{"compound": "GeSi5N8", "space_group": "Pm", "method": "LDA", "length of lattice vector a [Å]": 7.627, "b-axis length [Å]": 2.920, "unit-cell parameter c [Å]": 7.651, "ρ [g/cm^3]": 3.651, "average nearest-neighbor distance ⟨d_NN⟩ [Å]": 1.731, "β (conventional cell) [degrees]": 119.8}
{"compound": "orthorhombic NbWMo5", "space_group": "Fmm2", "system": "[001] axis strained uniaxially by -1.6%", "method": "PBEsol", "length of lattice vector a [Å]": 3.157, "b-axis length [Å]": 4.487, "unit-cell parameter c [Å]": 30.72, "ρ [g/cm^3]": 11.55, "average nearest-neighbor distance ⟨d_NN⟩ [Å]": 2.688, "minimum first-shell distance around W [Å]": 2.685}
{"compound": "orthorhombic CsSrCl3 (cesium strontium chloride)", "space_group": "Cmcm", "system": "biaxial ε_∥ = +0.75%, (100) plane", "method": "PBEsol", "length of lattice vector a [Å]": 4.281, "b-axis length [Å]": 14.37, "unit-cell parameter c [Å]": 10.86, "ρ [g/cm^3]": 3.252, "average nearest-neighbor distance ⟨d_NN⟩ [Å]": 2.979, "minimum first-shell distance around Cl [Å]": 2.850}
{"compound": "Si5C4Ge", "space_group": "Imm2", "system": "-2% uniaxial strain along [010]", "method": "r2SCAN", "length of lattice vector a [Å]": 3.159, "b-axis length [Å]": 16.10, "unit-cell parameter c [Å]": 4.633, "ρ [g/cm^3]": 3.680, "average nearest-neighbor distance ⟨d_NN⟩ [Å]": 1.934, "minimum first-shell distance around Si [Å]": 1.883}
{"compound": "monoclinic RuCo2NiSi8", "space_group": "P2/m", "system": "biaxial ε_∥ = +1%, (001) plane", "method": "PBEsol", "length of lattice vector a [Å]": 6.714, "b-axis length [Å]": 3.839, "unit-cell parameter c [Å]": 6.600, "ρ [g/cm^3]": 5.230, "average nearest-neighbor distance ⟨d_NN⟩ [Å]": 2.313, "minimum first-shell distance around Co [Å]": 2.268}
{"compound": "rhombohedral BiFeO3 (bismuth ferrite)", "space_group": "R3c", "system": "biaxial ε_∥ = +1%, (0001) plane", "method": "PBEsol", "remark": "not the ground state", "length of lattice vector a [Å]": 5.514, "unit-cell parameter c [Å]": 13.25, "ρ [g/cm^3]": 8.934, "average nearest-neighbor distance ⟨d_NN⟩ [Å]": 2.039, "minimum first-shell distance around Bi [Å]": 2.374, "maximum distance from Bi to its first-shell neighbors [Å]": 2.443, "lab value": "unstrained BiFeO3 (R3c): density 8.37 g/cm³; unstrained BiFeO3 (rhombohedrally distorted perovskite R3c): a = 5.58, c = 13.9 Å"}
{"compound": "MnFe2", "space_group": "Fmmm", "method": "PBEsol", "length of lattice vector a [Å]": 2.760, "b-axis length [Å]": 3.911, "unit-cell parameter c [Å]": 11.89, "ρ [g/cm^3]": 8.619, "average nearest-neighbor distance ⟨d_NN⟩ [Å]": 2.394, "minimum first-shell distance around Mn [Å]": 2.394}
{"compound": "monoclinic SiO2 (silica)", "space_group": "C2/c", "system": "biaxial ε_∥ = -1.5%, (001) plane", "method": "PBE", "length of lattice vector a [Å]": 8.818, "b-axis length [Å]": 4.925, "unit-cell parameter c [Å]": 8.989, "ρ [g/cm^3]": 2.211, "average nearest-neighbor distance ⟨d_NN⟩ [Å]": 1.630, "minimum first-shell distance around O [Å]": 1.624, "lab value": "unstrained SiO2 (amorphous, quartz glass): density 2210 kg/m³ (293 K)"}
{"compound": "Zn3P2O8", "space_group": "C2/c", "system": "+2.4% uniaxial strain along [001]", "method": "PBE", "length of lattice vector a [Å]": 8.318, "b-axis length [Å]": 5.613, "unit-cell parameter c [Å]": 15.99, "ρ [g/cm^3]": 3.546, "average nearest-neighbor distance ⟨d_NN⟩ [Å]": 1.637, "minimum first-shell distance around P [Å]": 1.526, "lab value": "Zn3P2O8 (C2/c): a = 8.14, b = 5.63, c = 15.04 Å (on the paper's own axes); unstrained Zn3P2O8 (monoclinic, C2/c): density 3.83 g/cm³"}
{"compound": "orthorhombic Pb2TiSnO6", "space_group": "Pmm2", "method": "PBEsol", "length of lattice vector a [Å]": 3.998, "b-axis length [Å]": 7.928, "unit-cell parameter c [Å]": 4.151, "ρ [g/cm^3]": 8.545, "average nearest-neighbor distance ⟨d_NN⟩ [Å]": 2.047, "minimum first-shell distance around O [Å]": 1.768}
{"compound": "orthorhombic Fe2PtPdNi4", "space_group": "Amm2", "method": "PBEsol", "length of lattice vector a [Å]": 3.611, "b-axis length [Å]": 7.223, "unit-cell parameter c [Å]": 7.295, "ρ [g/cm^3]": 11.31, "average nearest-neighbor distance ⟨d_NN⟩ [Å]": 2.480, "minimum first-shell distance around Fe [Å]": 2.458}
{"compound": "orthorhombic Pb3Zr2TiO9", "space_group": "Amm2", "method": "PBE", "length of lattice vector a [Å]": 4.103, "b-axis length [Å]": 5.826, "unit-cell parameter c [Å]": 17.94, "ρ [g/cm^3]": 7.713, "average nearest-neighbor distance ⟨d_NN⟩ [Å]": 2.072}
{"compound": "SiMo4Ge7", "space_group": "Pm", "system": "+1.5% biaxial strain in the (001) plane", "method": "r2SCAN", "length of lattice vector a [Å]": 6.415, "b-axis length [Å]": 3.491, "unit-cell parameter c [Å]": 8.504, "ρ [g/cm^3]": 8.024, "average nearest-neighbor distance ⟨d_NN⟩ [Å]": 2.596, "minimum first-shell distance around Mo [Å]": 2.543}
{"compound": "tetragonal Ta3TiVC5", "space_group": "I4mm", "system": "[001] axis strained uniaxially by +1.5%", "method": "PBE", "length of lattice vector a [Å]": 3.110, "unit-cell parameter c [Å]": 22.30, "ρ [g/cm^3]": 10.80, "average nearest-neighbor distance ⟨d_NN⟩ [Å]": 2.186, "minimum first-shell distance around V [Å]": 2.186, "maximum distance from V to its first-shell neighbors [Å]": 2.199}
{"compound": "orthorhombic Ti2NbVO8", "space_group": "Cmm2", "system": "[010] axis strained uniaxially by +1.2%", "method": "PBE", "length of lattice vector a [Å]": 6.583, "b-axis length [Å]": 6.723, "unit-cell parameter c [Å]": 5.979, "ρ [g/cm^3]": 4.613, "average nearest-neighbor distance ⟨d_NN⟩ [Å]": 1.935, "minimum first-shell distance around O [Å]": 1.895}
{"compound": "tetragonal Ba2CeZrO6", "space_group": "P4/mmm", "system": "[110] axis strained uniaxially by -1.2%", "method": "PBEsol", "length of lattice vector a [Å]": 6.069, "unit-cell parameter c [Å]": 4.309, "ρ [g/cm^3]": 6.300, "average nearest-neighbor distance ⟨d_NN⟩ [Å]": 2.289, "minimum first-shell distance around Ba [Å]": 3.030, "maximum distance from Ba to its first-shell neighbors [Å]": 3.053}
{"compound": "trigonal ordered Sn0.25Si0.25Ge0.5", "space_group": "P3m1", "system": "under 1.5 GPa", "method": "PBE", "length of lattice vector a [Å]": 4.117, "unit-cell parameter c [Å]": 6.835, "ρ [g/cm^3]": 4.834, "average nearest-neighbor distance ⟨d_NN⟩ [Å]": 2.475, "minimum first-shell distance around Sn [Å]": 2.588, "maximum distance from Sn to its first-shell neighbors [Å]": 2.666}
{"compound": "trigonal ordered PtS0.2Se1.2Te0.6", "space_group": "P3m1", "system": "biaxial ε_∥ = +0.5%, (0001) plane", "method": "r2SCAN+D3(BJ)", "length of lattice vector a [Å]": 3.827, "ρ [g/cm^3]": 9.492, "average nearest-neighbor distance ⟨d_NN⟩ [Å]": 2.560, "minimum first-shell distance around Pt [Å]": 2.474, "maximum distance from Pt to its first-shell neighbors [Å]": 2.656}
{"compound": "Co5Cu", "space_group": "P-6m2", "system": "-3% biaxial strain in the (0001) plane", "method": "PBE", "length of lattice vector a [Å]": 2.422, "unit-cell parameter c [Å]": 12.47, "ρ [g/cm^3]": 9.393, "average nearest-neighbor distance ⟨d_NN⟩ [Å]": 2.422, "minimum first-shell distance around Co [Å]": 2.422, "maximum distance from Co to its first-shell neighbors [Å]": 2.583}
{"compound": "monoclinic ZnSiO3 (zinc metasilicate)", "space_group": "C2/m", "system": "[010] axis strained uniaxially by +3%", "method": "PBE", "length of lattice vector a [Å]": 12.12, "b-axis length [Å]": 2.937, "unit-cell parameter c [Å]": 5.834, "ρ [g/cm^3]": 4.706, "average nearest-neighbor distance ⟨d_NN⟩ [Å]": 1.772, "minimum first-shell distance around Si [Å]": 1.663, "lab value": "unstrained ZnSiO3 (ilmenite, R-3): density 5.253 g/cm³ (X-ray density, powder X-ray diffraction)"}
{"compound": "tetragonal ZrS2 (zirconium disulfide)", "space_group": "P42/nmc", "method": "PBE+D3(BJ)", "length of lattice vector a [Å]": 4.374, "unit-cell parameter c [Å]": 6.312, "ρ [g/cm^3]": 4.272, "average nearest-neighbor distance ⟨d_NN⟩ [Å]": 2.540, "shortest Zr–X distance (X any atom) [Å]": 2.540, "lab value": "ZrS2 (phase not stated): density 3.87 g/cm³ (hexagonal)"}
{"compound": "hexagonal La3Ni13C2", "space_group": "P6/mmm", "method": "PBE", "length of lattice vector a [Å]": 5.078, "unit-cell parameter c [Å]": 10.77}
{"compound": "monoclinic Co6PdNi", "space_group": "Pm", "system": "biaxial ε_∥ = -3%, (001) plane", "method": "PBEsol", "length of lattice vector a [Å]": 4.203, "b-axis length [Å]": 2.425, "unit-cell parameter c [Å]": 8.373, "ρ [g/cm^3]": 10.23, "average nearest-neighbor distance ⟨d_NN⟩ [Å]": 2.410, "minimum first-shell distance around Co [Å]": 2.397}
{"compound": "smithsonite (zinc carbonate)", "method": "PBEsol", "length of lattice vector a [Å]": 4.665, "unit-cell parameter c [Å]": 14.88, "ρ [g/cm^3]": 4.454, "average nearest-neighbor distance ⟨d_NN⟩ [Å]": 1.456, "minimum first-shell distance around Zn [Å]": 2.105, "maximum distance from Zn to its first-shell neighbors [Å]": 2.105, "lab value": "a = 4.652, c = 15.025 Å (calcite type), density 4.43 g/cm³ (smithsonite, calcite type, specific gravity)"}
{"compound": "trigonal GaB2N2P", "space_group": "P3m1", "system": "under 15 GPa", "method": "LDA", "length of lattice vector a [Å]": 2.913, "unit-cell parameter c [Å]": 7.272, "ρ [g/cm^3]": 4.670, "average nearest-neighbor distance ⟨d_NN⟩ [Å]": 1.616, "minimum first-shell distance around P [Å]": 1.842, "maximum distance from P to its first-shell neighbors [Å]": 1.842}
{"compound": "Hf4TiCN4", "space_group": "R3m", "system": "-4.5% biaxial strain in the (0001) plane", "method": "PBEsol", "length of lattice vector a [Å]": 3.023, "unit-cell parameter c [Å]": 39.87, "ρ [g/cm^3]": 13.10, "average nearest-neighbor distance ⟨d_NN⟩ [Å]": 2.180, "minimum first-shell distance around Hf [Å]": 2.199, "maximum distance from Hf to its first-shell neighbors [Å]": 2.238}
{"compound": "hexagonal MoReS4", "space_group": "P-6m2", "method": "rev-vdW-DF2", "length of lattice vector a [Å]": 3.175, "unit-cell parameter c [Å]": 12.15, "ρ [g/cm^3]": 6.426, "average nearest-neighbor distance ⟨d_NN⟩ [Å]": 2.408}
{"compound": "cubic LiPdAl2", "space_group": "Fm-3m", "method": "PBEsol", "length of lattice vector a [Å]": 6.048, "ρ [g/cm^3]": 5.024, "average nearest-neighbor distance ⟨d_NN⟩ [Å]": 2.619, "lab value": "a = 6.046 Å (diffraction)"}
{"compound": "Ga3Al2As5", "space_group": "R3m", "method": "PBE", "length of lattice vector a [Å]": 4.061, "unit-cell parameter c [Å]": 49.71, "ρ [g/cm^3]": 4.476, "average nearest-neighbor distance ⟨d_NN⟩ [Å]": 2.485}
{"compound": "trigonal NbTiSe3Te", "space_group": "P3m1", "system": "biaxial ε_∥ = -1.5%, (0001) plane", "method": "r2SCAN+rVV10", "length of lattice vector a [Å]": 3.483, "unit-cell parameter c [Å]": 13.02, "ρ [g/cm^3]": 6.137, "average nearest-neighbor distance ⟨d_NN⟩ [Å]": 2.609, "minimum first-shell distance around Nb [Å]": 2.576, "maximum distance from Nb to its first-shell neighbors [Å]": 2.793}
{"compound": "hexagonal Co4GeBi", "space_group": "P-6m2", "method": "PBE", "length of lattice vector a [Å]": 4.215, "unit-cell parameter c [Å]": 5.246, "ρ [g/cm^3]": 10.64, "average nearest-neighbor distance ⟨d_NN⟩ [Å]": 2.427}
{"compound": "monoclinic AlB7N8", "space_group": "Cm", "system": "under 2 GPa", "method": "r2SCAN+D3(BJ)", "length of lattice vector a [Å]": 13.47, "b-axis length [Å]": 2.552, "unit-cell parameter c [Å]": 8.887, "ρ [g/cm^3]": 2.480, "average nearest-neighbor distance ⟨d_NN⟩ [Å]": 1.454, "minimum first-shell distance around B [Å]": 1.379}